First-principles data

CaIn5O8 (F-43m, no. 216), neutral Ca vacancy defect (Vac_Ca), supercell of 56 atoms by AM05 → density of states within about 0.4 eV of the Fermi level 0.042 states/eV per atom
bismuth oxyselenide (Bi2O2Se) (C2/c, no. 15), (001) surface, 11.5 Å thick film by HISS → calculated band gap 2.88 eV
MgSc4Zr (P4/mmm, no. 123) by rVV10 → density of states within about 0.2 eV of the Fermi level 1.530 states/eV per atom
Y2CuTe (P21/m, no. 11), substitutional Co on the Cu site (Co_Cu), on 1 of 8 sublattice sites by r2SCAN → substitution energy 0.45 eV
ScInS3 (P21/m, no. 11), two-dimensional crystal, 1-layer-thick film by r²SCAN+rVV10 → formation energy -1.45 eV/atom
kotulskite (palladium monotelluride), (11-20) surface, 6.2 Å thick film by LDA (remark: doubtful) → density of states within about 0.2 eV of the Fermi level 0.492 states/eV per atom
Y4Ag(101) (I4/mmm, no. 139), 3.5 Å thick film by WC → work function 2.36 eV
Ga2Al2BN5 (Imm2, no. 44) by r2SCAN → formation energy -0.96 eV/atom
Be26AsTe27 (F-43m) by PBEsol (remark: doubtful) → largest spin moment on one atom 0.056 μB
tetragonal iron hemiboride (I4/mcm, no. 140) by PBEsol → density of states within about 0.4 eV of the Fermi level 0.875 states/eV per atom, spin polarisation near the Fermi level -4.61 %, largest spin moment on one atom 1.690 μB; vs experimental value: ordered moment = 1.9 μB (tetragonal CuAl2-type, for Fe)
Ir4Co5, (110) surface slab, ~11 Å thick ({100} of the parent cubic lattice), outermost Co replaced by Ni by r2SCAN → net magnetic moment 0.83 μB/atom
ZrSn3Se8 (P2/m, no. 10) by r²SCAN+D3(BJ) → mean distance from Sn to its 6 nearest neighbours 2.713 Å
CsFe2Sb2 (I4/mmm) by HSE06 (remark: doubtful: the cells may differ in a second way, such as a distortion that only some of them made, so their differences needn't come from the stated change) → density of states within about 0.4 eV of the Fermi level 0.349 states/eV per atom, spin polarisation near the Fermi level -20.29 %, largest spin moment on one atom 2.902 μB
dysprosium oxide chloride (DyOCl) (P4/nmm, no. 129) by PBEsol → net magnetic moment 1.67 μB/atom; vs experimental value: saturation moment per atom = 3.067 μB (tetragonal PbFCl-type, single crystal, in a saturating field, along a, 2 K, magnetometry)
Cr2AgS4 (C2/m, no. 12) by r2SCAN → density of states within about 0.2 eV of the Fermi level 0.408 states/eV per atom, spin polarisation near the Fermi level 65.22 %, largest spin moment on one atom 2.766 μB
Cs2NH5(010) (Cm, no. 8), 6.6 Å thick film by BLYP+D3(BJ) → surface energy 0.30 J/m2